Computed values

1. BaInSnH [P3m1]: PET-OMAD-S (machine-learned potential) bulk modulus 37 GPa
2. TaWAs2 [Imm2, orthorhombic], on the lattice of TaNbAs2: DFT (r2SCAN) density of states within about 0.2 eV of the Fermi level 0.362 states/eV per atom, mean Fermi velocity 4.823 10⁵ m/s
3. InPS [P21/m]: DFT (PBEsol) (remark: without LO-TO splitting) highest zone-center phonon 368 cm⁻¹
4. cubic InP [F-43m, cubic], +1% biaxial strain in the (110) plane: DFT (PBEsol) energy relative to the unstrained cell 2.009 meV/atom, mean in-plane stress, positive in tension 1.277 GPa
5. K2ZrF6 [P-31m]: r2SCAN+D3(BJ)-ATM electron effective mass 2.49 electron masses
6. Nb3WB4 [Cm, monoclinic]: MS-PBEl calculated band gap 0.00 eV
7. CdSnO3 [Cmcm]: N12 (remark: without LO-TO splitting) highest zone-center phonon 654 cm⁻¹
8. Y4As3N [Pm-3m, cubic]: hybrid DFT (HSE06) formation energy -1.50 eV per atom
9. Ga4AlP3As2 [Imm2, orthorhombic]: DFT (PBEsol) (remark: doubtful) electron effective mass 0.34 electron masses
10. Hf2VS3Se3 [P3m1]: PBEsol+SOC magnetic moment 0.12 μB per atom
11. InGaS3 [Cmc2_1, orthorhombic]: r2SCAN+D3(BJ) lattice constant a 3.763 Å, lattice constant b 19.23 Å, lattice constant c 6.154 Å, density 4.188 g/cm³, mean distance to the nearest neighbour 2.327 Å, mean distance from S to its nearest neighbour 2.288 Å; vs lab value: a = 3.811, b = 19.06, c = 6.194 Å (on the paper's own axes)
12. ordered Ge0.5Si0.5O2 [Cmmm, orthorhombic], +1.5% shear strain between [001] and [100]: LAK calculated band gap 4.01 eV
13. PdNi2Ga [P4/mmm], +0.8% biaxial strain in the (110) plane: hybrid DFT (HSE06) (remark: doubtful: it relaxed to a cell whose proportions differ from the given one's by over 8%) density of states within about 0.2 eV of the Fermi level 0.249 states/eV per atom, spin polarisation near the Fermi level 8.24 %, largest spin moment on one atom 0.803 μB, energy relative to the unstrained cell 1.516 meV/atom, mean in-plane stress, positive in tension 2.376 GPa
14. Ba2LuPO6 [Fm-3m]: DFT (r2SCAN) lowest optical phonon at the zone centre (negative if imaginary) 140.3 cm⁻¹
15. CaMg7O8 [P3m1]: DFT (PBEsol) static dielectric constant 6.6
16. AlInGa2N2As2 [Pm, monoclinic], +4.5% biaxial strain in the (001) plane, other dimensions held: MVS calculated band gap 0.67 eV